Computed values

According to r²SCAN, SrMg5O6 (C2/m) has a net magnetic moment μ of 0.0 μ_B/atom.
According to r²SCAN, Y2Sc2Hg2O (I4/mmm, no. 139) has a calculated density of 7.66 g/cm3, a decomposition energy (negative if stable) of -9 meV/atom, a cohesive energy of 4.20 eV/atom and a total density of states (TDOS) at EF of 0.20 per eV per atom.
According to r²SCAN, CsCl-type ScCd has a r2SCAN plasma frequency of 4.40 eV, a line resistivity at 8 nm linewidth and 300 K (square cross-section, r2SCAN) of 27.9 μΩ-cm, a phonon-limited resistivity at 77 K from the Ziman formula (r2SCAN) of 3.28 μΩ-cm, a Drude relaxation time at 300 K (r2SCAN) of 13.8 fs, a phonon-limited TCR at 300 K of 0.355 % per K and a ρ_max/ρ_min over crystal directions in r2SCAN of 1.00.
At the r²SCAN level, the PtSnTe (2 1 1) surface (P2_13, no. 198) (remark: may be polar) shows a γ_surf of 0.9 J/m^2.
At the r²SCAN+rVV10 level, the Ag2CuSbTe4 (1 0 1) surface (I-42m, no. 121) (remark: perhaps lowered by a distortion) shows a γ_surf of 0.4 J/m^2.
According to r²SCAN+rVV10, CrAsSe3 (C2/m, no. 12) has a phonon mean free path at which the normalized cumulative κL reaches 0.5 (BTE with r2SCAN, T = 300 K) of 49.6 nm and a Γ_4ph/Γ_total of heat-carrying phonons at 300 K (r2SCAN, BTE) of 4.2 %.
According to r²SCAN, the (211) surface of Zr4BN (Imma) has a γ_surf of 2.0 J/m^2.
According to HSE, KTaO3 (Pm-3m) has a BTE-calculated a-axis lattice thermal conductivity κL at T = 300 K at the HSE06 level of 6.39 W/m-K, a lattice thermal conductivity along the b axis at 300 K from the Boltzmann transport equation with HSE06 of 6.39 W/m-K, a component of the lattice thermal conductivity tensor along c at 300 K (DFT-HSE06, BTE) of 6.39 W/m-K, a phonon mean-free-path at a normalised accumulated thermal conductivity of 0.5 at 300 K (Peierls–Boltzmann equation, HSE06) of 3.3 nm, an average lattice thermal conductivity without isotope scattering at 300 K from the Boltzmann transport equation using HSE06 of 6.42 W/m-K and a τ_4ph⁻¹/τ_tot⁻¹ for heat-carrying phonons at T = 300 K (HSE06, Boltzmann equation) of 32.5 %. When KTaO3 (Pm-3m) is measured, the thermal conductivity is 13.1 W/(m K) (300 K).
According to r²SCAN, KMgP (P4/nmm, no. 129) (temperature: 300, carriers: electrons, doping: 19) has a thermoelectric power factor (PF) anisotropy ratio, best/worst axis, with electron doping optimised for the best axis (AMSET, T = 300 K) of 1.3, a peak dimensionless figure of merit for electron carriers at 300 K with an assumed phonon thermal conductivity κph of 0.13, an electron deformation potential of 3.3 eV, an ε∞ (AMSET input) of 5.3 and a total (electronic + ionic) dielectric constant passed to AMSET of 10.1.
According to r²SCAN, CaTaB4 (Pbam, no. 55) has a mean atomic volume of 11 Å^3/atom.
At the r²SCAN level, Mn3CoSi (P2_13, no. 198) shows a calculated density of 6.76 g/cm3, a decomposition energy (negative if stable) of 42 meV/atom, a cohesive energy of 4.10 eV/atom and a total density of states (TDOS) at EF of 0.50 per eV per atom.
At the first-order quasi-harmonic phonons in HSE06 (with r²SCAN's k-mesh correction) level, Sr3Ga2P4 (C2/c, no. 15) shows a mean atomic volume at 300 K from the HSE06 hybrid functional with lattice vibrations included of 25.26 Å^3/atom and a degree of cancellation of the positive part of the thermal expansion by negative-γ phonon modes at 300 K with the HSE06 hybrid functional of 0.00 %.
According to r²SCAN, the Pu2AlSi2 (1 1 2) surface (Immm, no. 71) has a workfunction of 3.6 eV.
According to r²SCAN+rVV10, ZnAlON (Pmc2_1, no. 26) has an incompressibility of 175 GPa.
According to r²SCAN, Ag2MgGeO4 (Pmn2_1, no. 31) has a mean atomic volume of 14 Å^3/atom.
According to HSE, Mg14HgZnO16 (P4/mmm) has a theoretical bandgap energy of 3.0 eV.